DFT results

With r2SCANh, we obtain for MgMo2O4 in Fd-3m a volume of 12 Å^3/atom.

With r2SCAN+rVV10, we obtain for Mg3BiSb5 in R3m a crystal density of 5.28 g/cm3, a decomposition energy ΔEd (compound minus competing phases) of 116 meV atom⁻¹, a cohesion energy of 2.60 eV atom⁻¹ and a DOS at EF of 0.18 per eV per atom.

With r²SCAN, we obtain for ScWMoB6 in P3m1 a volume of 9 Å^3/atom.

Calculations on the (012) surface of TiW3 in Immm with r²SCAN yield a surface energy γ of 3.5 J m⁻².

Calculations on BaTa2Si4O14 in Cmm2 with HSE yield a theoretical smallest direct band-gap energy Eg,dir of 5.65 eV.

Calculations on In4GaN5 in Cmc21 with r2SCAN+rVV10 yield a shear elastic modulus of 64 GPa and a Young modulus of 168 GPa.

Calculations on V2IClF4 in Pmma with r2SCAN+U+rVV10 yield a crystal density of 3.72 g/cm3 and a DOS at EF of 0.093 per eV per atom.

With r2SCAN, static, by perturbation theory, we obtain for CsMg6Al5Te14 in P1 a static-limit second-order nonlinear coefficient d for identical polarisations at the optimum orientation of 21.10 pm/V and a static powder SHG coefficient of 14.07 pm/V.

Calculations on Cs2Hf3O6(O2) in P21/m with r2SCAN0 yield an E_f of -3.0 eV atom⁻¹.

With HSE, we obtain for CoAuO2 in R-3m (temperature: 300) a lattice contribution to the thermal conductivity at 300 K, maximum over all directions (Boltzmann transport, HSE06) of 87.33 W/m·K, a HSE06-BTE average κ_lat at 300 K with no isotope scattering of 74.35 W/m·K, a four-phonon scattering fraction for heat-carrying phonons at 300 K (BTE, HSE06) of 9.6 %, a cutoff MFP giving half of the total lattice thermal conductivity at 300 K by the BTE with the HSE06 hybrid functional of 95.4 nm, an a-axis lattice thermal conductivity at 300 K (BTE, HSE06) of 87.33 W/m·K and a κph,b (300 K, HSE06 BTE) of 87.33 W/m·K.

With r²SCAN, we obtain for gadolinium pyrosilicate in Fd-3m a min. optical phonon freq. (Γ point) of 49 cm^-1.

With r²SCAN, we obtain for Ga4Al5 in R-3m (spin-orbit: if heavy) a r2SCAN logarithmically averaged phonon energy ħω_log, with the spin-orbit coupling correction if any of 15.0 meV, a r2SCAN London penetration depth λL in the clean limit, including any SOC correction of 25 nm, a coherence length ξ of the defect-free superconductor from r2SCAN, with any correction for spin-orbit interaction of 308 nm, a superconducting gap variation across the Fermi surface (r2SCAN, SOC-corrected where applicable) of 37 % and a λ⟨ω²⟩ (r2SCAN, with any SOC correction) of 281 meV².

With HSE, we obtain for PtSnTe in Pca21 a theoretical E_gap of 0.2 eV.

With HSE, we obtain for Hg2SiTe4 in I-42m a theoretical smallest direct band-gap energy Eg,dir of 1.46 eV.

Calculations on the TlAlO3(21-30) surface in P63/mmc with r²SCAN yield a surface energy γ of 0.9 J m⁻².

Calculations on SnGe2N4 in R-3m (wavelength: 355, thickness: 2000, diameter: 50, bias: 3, gap: HSE06, bands: semilocal) with HSE06, with r2SCAN's spin-orbit correction yield a theoretical bandgap of the photodiode absorber of 3.06 eV.

With r2SCANh, we obtain for gold(I) sulfide in Pn-3m a theoretical E_gap of 3.0 eV.

With GGA-PBEsol, we obtain for Mg3Ta5Au4 in P4/mmm an E_f of -0.3 eV atom⁻¹.

Calculations on molybdenum diselenide in P-6m2 (carriers: electrons) with PBEsol, with HSE06's band energies yield an electron mobility along the highest-mobility axis (full matrix elements) of 290 cm2/V·s, an ab-plane electron mobility μe for tetragonal, trigonal or hexagonal symmetry of 230 cm2/V·s, a mobility of electrons along the unique axis c of a uniaxial crystal of 290 cm2/V·s, an n-type weighted mobility of 460 cm2/V·s, an electron transport lifetime τtr of 88 fs and a thermopower magnitude at an electron density of 10¹⁸ cm⁻³ from the same model of 460 μV K⁻¹.

With r2SCAN+rVV10, we obtain for the SbTe4(102) surface in P21/m a surface energy γ of 0.3 J m⁻².

With r²SCAN, we obtain for La6YCd in R32 a r2SCAN square-wire resistivity ρ (w = 8 nm, T = 300 K) of 308.2 μΩ·cm.

Calculations on Cu2AuVSe4 in P31 (temperature: 600, bands: hse06, carriers: holes, doping: 19) with r2SCAN's bands fitted to HSE06's (with spin-orbit coupling) yield a bandgap of the input band structure (HSE06 with SOC) of 1.58 eV.

With r²SCAN, we obtain for Li3Ga3Ge in P-4m2 a shear elastic modulus of 44 GPa and a Young modulus of 102 GPa.

Calculations on PbHfGeO5 in P-1 with r²SCAN yield a B0 of 84 GPa.

With HSE06+D3, we obtain for RbAgCdTe2 in Cccm an E_f of -0.7 eV atom⁻¹.

With HSE, we obtain for CuZn2Te2I in P3m1 (temperature: 300) a lattice contribution to the thermal conductivity at 300 K, maximum over all directions (Boltzmann transport, HSE06) of 3.58 W/m·K, a HSE06-BTE average κ_lat at 300 K with no isotope scattering of 3.31 W/m·K, a HSE06 four-phonon scattering fraction for heat-carrying modes at 300 K of 21 %, a cutoff MFP giving half of the total lattice thermal conductivity at 300 K by the BTE with the HSE06 hybrid functional of 87.3 nm, an a-axis lattice thermal conductivity at 300 K (BTE, HSE06) of 3.58 W/m·K and a κph,b (300 K, HSE06 BTE) of 3.58 W/m·K.

Calculations on Nb2MoSe in P4/nmm with phonons alone in r2SCAN, at 300 K yield an electron λ_mfp (300 K, r2SCAN) of 4.1 nm.

Calculations on KCoIr2Te8 in P-1 with r²SCAN yield a B0 of 32 GPa.

With r2SCAN+U, we obtain for MgNiMnF6 in P42nm a shear elastic modulus of 41 GPa and a Young modulus of 108 GPa.

With r²SCAN, we obtain for Na3SrTa4O12 in Im-3 a shear elastic modulus of 109 GPa and a Young modulus of 263 GPa.

With r²SCAN, we obtain for Na4Li8Sn3P in Pm-3m a crystal density of 2.90 g/cm3, a decomposition energy ΔEd (compound minus competing phases) of 58 meV atom⁻¹, a cohesion energy of 2.28 eV atom⁻¹ and a DOS at EF of 0.33 per eV per atom.

Calculations on zinc metavanadate in Pbcn with r2SCAN+U, harmonic yield a softest zone-centre optic mode frequency (r²SCAN+U, negative when imaginary) of 68 cm^-1, a r2SCAN+U maximum zone-center phonon frequency without the nonanalytic correction of 931 cm^-1, a r2SCAN+U frequency of the lowest cell-doubling zone-boundary phonon (imaginary modes listed as negative) of 34 cm^-1, a largest imaginary phonon frequency (r2SCAN+U, reported as negative, 0 if none) of 0 cm^-1, an upper limit of the r²SCAN+U phonon spectrum of 932 cm^-1 and an average phonon frequency (r2SCAN+U) of 401 cm^-1. Experimentally, ZnV2O6 (C2/m) has a highest zone-centre phonon of 914 cm⁻¹ (powder, Raman).